Calculated properties

GFN1-xTB (tight binding) predicts that a sheet of NbWSe4 (both in-plane lattice constants changed by +1%) has a DOS within ~0.2 eV of EF of 0.700 states/eV per atom, an E(ε) − E(0) of 1.762 meV atom⁻¹ and an average in-plane stress σ2D (+ tensile, − compressive) of 0.819 N/m.
GGA-PBEsol predicts that MgScSe2I [#119] has a min. optical phonon freq. at Γ (imag. as negative) of 34.32 1/cm, a mean clamped-ion dielectric constant of 5.926 and a direction-averaged n(0) of 2.434.
GFN1-xTB (tight binding) gives HfTi3O8 [Cmmm] (+1.5% biaxial strain in the (100) plane) a calculated VBM–CBM gap of 1.4 eV.
RPBE predicts that rutile WO2 [#136] has a DOS within ~0.2 eV of EF of 0.273 states/eV per atom.
PBE+D3(BJ) gives AlGaN2 [P4/mmm] (+0.5% uniaxial strain along [110]) a static εr of 31.
GGA-PBEsol gives GeHfO4 [P63mc] (remark: doubtful) a hole eff. mass (directional harmonic avg.) of 3.027 m₀.
GGA-PBEsol predicts that Na3LiS4 [P-3m1] has a length of lattice vector a of 4.375 Å, a lattice parameter c of 9.771 Å, a mass density of 2.093 g/cm³, an average nearest-neighbour interatomic distance of 2.488 Å, a min. Na–1NN distance of 2.747 Å and a largest Na–ligand distance in the first coordination shell of 2.918 Å.
CHGNet 0.3.0 (machine-learned potential) predicts that cubic perovskite PbSnO3 [#221] (uniaxial strain ε = +2% along [001]) has a volume of 14 Å^3/atom. As measured, unstrained PbSnO3 (Fd-3m) has a volume of 15.39 Å³/atom (diffraction).
LDA predicts that TaWAs2 [#25] (uniaxial strain ε = -1% along [001]) has a calculated VBM–CBM gap of 0.0 eV.
GGA-PBEsol predicts that Ti2SnO6 [C2] (on the lattice of SnGe2O6) has a calculated lowest direct band-gap energy E_dir of 3.803 eV.
r²SCAN predicts that HfTiO4 [I-4m2] has a calculated VBM–CBM gap of 2.6 eV. When HfTiO4 (orthorhombic, Pbcn) is measured, the optical gap is 3.42 eV (nanostructure, nanocrystalline sputtered film, allowed indirect transition, optical transmission).
PET-MAD-S 1.6+D3(BJ) (machine-learned potential) gives ferroelectric LiNbO3 [R3c] (+2.4% uniaxial strain along [0001], other dimensions held) an E(ε) − E(0) of 4.314 meV atom⁻¹ and an axial stress under uniaxial loading (tensile positive) of 5.397 GPa.
MACE-MPA-0 (machine-learned potential) predicts that CoCu5 [#164] has a single-crystal elastic constant C44 of 42.90 GPa, a Poisson's ratio (Hill) of 0.331, a longitudinal wave velocity of the polycrystalline aggregate of 4.836 km s⁻¹, an isotropic aggregate VS of 2.428 km s⁻¹ and an elastic-constant Debye temperature TD of 356.0 K.
SevenNet-0 (machine-learned potential) gives Cu2GaAlO4 [#164] a min. optical phonon freq. at Γ (imag. as negative) of 51.19 1/cm.
PET-OMat-S (machine-learned potential) gives ScMn6Sn3Si3 [P-6m2] (+1.2% biaxial strain in the (0001) plane) an E(ε) − E(0) of 3.514 meV atom⁻¹ and an average in-plane normal stress (+ tensile, − compressive) of 3.048 GPa.
GGA-PBEsol predicts that Hf2VRh [#123] (33% unlike-species pairs, P4/mmm ordering) has a length of lattice vector a of 3.217 Å, a lattice parameter c of 6.561 Å, a mass density of 12.49 g/cm³ and an average nearest-neighbour interatomic distance of 2.802 Å.
rigid-ion Morse (force field) predicts that TiO2-II (uniaxial strain ε = -1% along [001]) (remark: without LO-TO splitting) has an ω_max(Γ) of 855 1/cm. Measurements on unstrained TiO2 (rutile, P42/mnm) find a highest zone-centre phonon of 826 cm⁻¹ (single crystal, B2g mode).
GGA-PBEsol gives BaSnCO [#156] (at a pressure of 4 GPa) a calculated lowest direct band-gap energy E_dir of 0.755 eV.
GGA-PBEsol gives 1T-TaSe2 [#164] (ε_biax = +2% in the (0001) plane, all other strains zero) a DOS within ~0.2 eV of EF of 0.565 states/eV per atom and an average Fermi velocity of 4.839 10⁵ m/s.
PBE+D3 gives cubic CsGeI3 an average electron effective mass of 0.07 m₀.
LDA predicts that VSn2S6 [P-3m1] (at 3 GPa) has a calculated VBM–CBM gap of 0.0 eV.
GGA-PBE gives rocksalt EuO (under uniaxial strain of +1% in the [111] direction, other dimensions fixed) a net magnetic moment μ of 3.5 Bohr magnetons per atom. Measurements on unstrained EuO (NaCl type, Fm-3m) find a saturation moment per atom of 3.35 μB (0 K).
GGA-PBEsol gives a sheet of CrOBr (in the unit cell of CrOCl) an ionisation energy of 5.1 eV.
GGA-PBEsol predicts that Pb2SnTiO6 [#123] has a hole eff. mass (directional harmonic avg.) of 0.469 m₀.
GGA-PBEsol gives AgIn [C2/m] (-1.2% biaxial strain in the (001) plane) a min. optical phonon freq. at Γ (imag. as negative) of 65.44 1/cm.
MACE-MPA-0 (machine-learned potential) predicts that Ni3Au3Sn2 [Pm] (+1% biaxial strain in the (001) plane) has a volume of 16 Å^3/atom.
GFN1-xTB (tight binding) predicts that HfSi7C8 [#156] (remark: without LO-TO splitting) has an ω_max(Γ) of 857 1/cm.
r²SCAN gives HgZn2SeTe2 [#156] a min. optical phonon freq. at Γ (imag. as negative) of 25.55 1/cm.
PET-OMat-S (machine-learned potential) predicts that CuTa [#221] has a longitudinal wave velocity of the polycrystalline aggregate of 4.033 km s⁻¹, an isotropic aggregate VS of 1.371 km s⁻¹ and an elastic-constant Debye temperature TD of 187.7 K.
GGA-PBE predicts that Hf3ZrO8 [#121] has a volume of 11 Å^3/atom.
GGA-PBEsol predicts that PbTi2SnO6 [#99] (remark: without LO-TO splitting) has an ω_max(Γ) of 753 1/cm.
WC predicts that zincblende InN (biaxial ε∥ = +3%, (111) plane) has a calculated VBM–CBM gap of 0.0 eV. As measured, unstrained InN (zincblende, F-43m) has a band gap of 0.61 eV (direct).